chalcopyrite ZnSnAs2 (I-42d) / r2SCAN+D4 / longitudinal elastic wave velocity 4.50 km/s / speed of sound (shear) 2.55 km/s / Θ_D 286 K; vs experiment: transverse speed of sound = 2.49 km/s, Debye temperature = 271 K (chalcopyrite)
bcc Ba / optB88-vdW / longitudinal elastic wave velocity 2.15 km/s / speed of sound (shear) 1.25 km/s / Θ_D 101 K; vs experiment: longitudinal speed of sound = 2.16 km/s, transverse speed of sound = 1160 m/s (W type (bcc)), Debye temperature = 110 K (bcc)